Calculated properties

Hf2PtNiSi2 [R3m] by r²SCAN => theoretical energy gap 1.0 eV
Mg2Cd2S2SeTe [Amm2, No. 38] by LDA (remark: doubtful: it includes the strain energy of another functional's geometry) => E_f -0.9 eV/atom
Ga2AlN3 [P3m1, No. 156], +2% biaxial strain parallel to (0001) by HSE06 => theoretical min. direct gap 3.621 eV, strain energy 12.36 meV per atom, mean in-plane normal stress in the tension-positive convention 8.760 GPa; vs lab value: Ga2AlN3 (alloy, P63mc): band gap = 4.09 eV (film, photoluminescence peak)
Cu2CdSnS2Se2 [Pc, No. 7] by PET-MAD-S 1.6 (machine-learned potential) => S-wave velocity of the polycrystalline material 2.031 km s⁻¹, Debye characteristic temperature from elastic data 239.4 K
Y4RuNi3 [I4/mmm, No. 139], I4/mmm-type order, 50% pairs of dissimilar atoms by HSE06 => density of electronic states g(E) within roughly 0.4 eV on either side of the Fermi level 0.481 states/eV per atom
Ba3ZnAs2O [P4/mmm] by optB88-vdW => mean atomic volume 33 A^3/atom
Sn4C2TeSe [P-6m2, No. 187], 3 GPa by r2SCAN+SOC => mean atomic volume 20 A^3/atom
Ru2CuAl [P4/mmm, No. 123] by PET-OMat-S (machine-learned potential) => isotropic shear modulus μ (Hill approximation) 83.65 GPa, Hill Young's modulus E_H 220.5 GPa, elastic constant C11 361.1 GPa, elastic constant C12 68.99 GPa, elastic constant C13 176.1 GPa, elastic constant C33 250.1 GPa
Hg2Cd3Se4Te [Imm2], +1% biaxial strain in the (100) plane by HSE06 => theoretical min. direct gap 0.575 eV
VSn3Se8 [P-3m1, No. 164] by r²SCAN (remark: doubtful: it includes the strain energy of another functional's geometry) => E_f -0.5 eV/atom
RhCo3Ag3Au [P-4m2, No. 115] by BEEF-vdW => net spin moment 0.8 μ_B/atom
GaSeS [Pmna] by PET-MAD-S 1.6 (machine-learned potential) => isotropic shear modulus μ (Hill approximation) 14.83 GPa, Hill Young's modulus E_H 38.12 GPa, Poisson's ratio (Voigt–Reuss–Hill average) 0.285, isotropic aggregate V_P 3.452 km s⁻¹, S-wave velocity of the polycrystalline material 1.891 km s⁻¹, Debye characteristic temperature from elastic data 217.2 K